formula	space group	case	theory	remark	V/N [Å³/atom]	experimental value
Ti2Zr2Se7Te	Pm	-	r²SCAN+D3(BJ)	-	24.5	-
trigonal Pt₂Al₃	P-3m1	+1.2% [0001] uniaxial strain	MEAM (force field)	-	16.3	-
tetragonal dimolybdenum nitride	-	+2.4% [110] uniaxial strain	PBEsol	-	11.9	unstrained Mo2N (I41/amd): volume = 11.76 Å³/atom (diffraction)
orthorhombic In₅N₂Sb₃	Imm2	-	PET-OMAD-S (machine-learned potential)	-	23.1	-
trigonal RbLiIrCl₆	P312	-	MACE-MPA-0 (machine-learned potential)	-	30.4	-
trigonal FrKLiAuTe₂	P3m1	-	PET-MAD-S 1.6 (machine-learned potential)	-	34.4	-
Nb5V2	R-3m	-	r²SCAN	-	16.7	-
Ti5Co2	C2/c	at 15 GPa	HSEsol	-	13.5	-
trigonal ScYAl₂O₆	P-3m1	-	PBEsol	-	11.0	-
GaSb2Se	R3m	-	r²SCAN	doubtful: it relaxed to a cell whose proportions differ from the given one's by over 8%	27.8	-
triclinic C₄H₅N₃O₂	P1	P = 4 GPa	PET-MAD-S 1.6+D3(BJ) (machine-learned potential)	doubtful: it relaxed to a cell whose proportions differ from the given one's by over 8%	7.9	C4H5N3O2 (P1) at ambient pressure: volume = 9.69 Å³/atom (105 K, diffraction)
trigonal ordered Hf₀.₅Zr₀.₅S₀.₂₅Se₁.₇₅	P3m1	-	rev-vdW-DF2	-	24.6	-